1. AuIn₄ (Ccce), (110) surface plane, 11.3 Å film: r²SCAN (remark: doubtful) near-Fermi-level density of states (DOS, window half-width ≈ 0.2 eV) 0.354 states/eV per atom
2. tantalum tetratelluride (P4/mcc), (110) surface plane, 18.4 Å film: CHGNet 0.3.0 (machine-learned potential) surface energy σ 0.01 J m-2
3. L1₁-ordered CuPt, neutral copper-on-platinum antisite defect (CuPt), 32-atom cell, Cu-rich: SevenNet-0 (machine-learned potential) E_f -0.05 eV
4. Cu₂Te₂Tl (I4/mmm), (100) surface plane, 5.9 Å film: GGA-PBE (remark: doubtful: it includes the strain energy of another functional's geometry) surface energy σ 0.23 J m-2
5. CHf₂N₂Zr (C2): GGA-PBE ρ 11.09 g/cm^3, average nearest-neighbor distance 2.277 Å, a-axis lattice constant 5.637 Å, unit cell dimension b 9.761 Å, lattice parameter c 5.640 Å, interaxial angle β in the conventional cell 109.6 degrees
6. C₂Hf₃N (I4/mmm): GGA-PBEsol a-axis lattice constant 3.235 Å, lattice parameter c 13.73 Å
7. GeN₄SiSn (P2₁/m), boron substitutional on germanium (BGe), 25% B: r²SCAN total magnetic moment per cell 1 Bohr magnetons, largest single-site spin moment (m_max) 0.331 Bohr magnetons
8. ordered In₀.₅Al₀.₅P₀.₅As₀.₅ (P3m1), (112̄0) surface plane, 4.1 Å film: rev-vdW-DF2 electron affinity 3.84 eV
9. ordered InTe₀.₁₂₅Se₀.₁₂₅S₀.₇₅ (Cm): GGA-PBE longitudinal sound velocity vl (polycrystalline) 2.624 km/s, transverse elastic wave velocity in the polycrystal 1.653 km/s, Debye temperature ΘD from the average sound velocity 178.6 K
10. SnBiSbTe4 (R3m), sheet, 2 layers: r2SCAN+rVV10 (remark: doubtful) E_vac − E_VBM 4.96 eV
11. disilicon dinitride oxide, thin (010)-oriented layer, about 8 Å thick, with Sb for the outermost N: GGA-PBEsol average nearest-neighbor distance 1.756 Å, vertical distance between the top and bottom atoms 8.986 Å, distance from a substituent to the closest unsubstituted atom of the slab 2.452 Å
12. wolframite indium tantalate (P2/c), (010) surface plane, 5.8 Å film: GGA-PBEsol average nearest-neighbor distance 1.939 Å, slab thickness between the outermost nuclei 4.467 Å, closest atom–atom distance 1.877 Å
13. Cl₃KNa₂ (Immm): r2SCAN+D3(BJ) reciprocal of the direction-averaged inverse hole effective mass 1.511 mₑ, shear modulus (VRH average) 14.20 GPa, Young's modulus (Voigt–Reuss–Hill average) 35.88 GPa, polycrystalline Poisson's ratio ν (Hill average) 0.263, longitudinal sound velocity vl (polycrystalline) 4.525 km/s
14. diamond cubic Si (Fd-3m), As substituting for Si, 1 in 32: optB86b-vdW (remark: doubtful: it includes the strain energy of another functional's geometry) substitutional energy 0.54 eV
15. HfO₄Sn (C2/m), (110) surface plane, 11.3 Å film: HSE06@PBE computed minimum direct band gap 4.097 eV
16. potassium aluminum molybdate (P3̄m1), (101̄0) surface plane, 4.9 Å film: HSE06@PBE electron affinity 5.47 eV
17. 3R-MoS2 (R3m), sheet, 4 layers: GGA-PBEsol (remark: doubtful) electron affinity 4.30 eV; vs expt.: MoS2 (P63/mmc): electron affinity 4 eV
18. PtNiGe2 (Pmn21), (010) surface, 5.6 Å film: GGA-PBE surface energy σ 1.24 J m-2
19. AlO₆ScY₂ (P6̄m2), (112̄0) surface plane, 5.3 Å film: GGA-PBEsol electron affinity 1.91 eV
20. Ge₂PbSi (P3m1), (112̄0) surface plane, 6.3 Å film: GGA-PBE WF 4.63 eV
21. ReSiZr (P31m), neutral rhenium-site vacancy (VRe), 27-atom cell, from the pure elements: GGA-PBEsol E_f 2.36 eV
22. CrB-type NiZr, (001) surface plane, 10.1 Å film: GGA-PBEsol WF 3.96 eV
23. CuNi3Al4 (Im-3m): r²SCAN (remark: doubtful: it includes the strain energy of another functional's geometry) ΔEf -0.58 eV atom⁻¹
24. Sb2SeTe2 (R3m): PET-OMAD-S+D3(BJ) (machine-learned potential) volume 27.8 Å³ per atom; vs expt.: Sb2SeTe2 (R-3m): volume 30.32 Å³/atom (302 K, diffraction)
25. Be₆S₅Te (Cm): PET-MAD-S 1.6 (machine-learned potential) ΔEf -1.07 eV atom⁻¹
26. CuSSe (Pca2₁), (100) surface plane, 6.0 Å film: WC WF 5.42 eV
27. ordered Sc₀.₆Al₀.₃Ga₀.₁N (Amm2): PET-OMAD-S (machine-learned potential) transverse elastic wave velocity in the polycrystal 5.974 km/s, Debye temperature ΘD from the average sound velocity 903.0 K
28. AgInSe₄Zn₂ (P1), neutral zinc-site vacancy (VZn) (site 1 of 2), 32-atom cell: r²SCAN (remark: doubtful) total magnetic moment per cell 0.498 Bohr magnetons, largest single-site spin moment (m_max) 0.073 Bohr magnetons
29. rock-salt MgS (Fm-3m), neutral S vacancy, 54-atom cell, Mg-rich: PBE+D3(BJ) (remark: doubtful: it includes the strain energy of another functional's geometry) E_f 1.53 eV
30. AsGa₃Sb₂ (P3m1): PET-MAD-S 1.6 (machine-learned potential) ΔEf -0.28 eV atom⁻¹
31. PbHCl (P63/mmc), (11-20) surface, 5.9 Å film: r²SCAN electron affinity 3.34 eV
32. Ge₂N₄Si (P2₁/m): GGA-PBE volume 12.0 Å³ per atom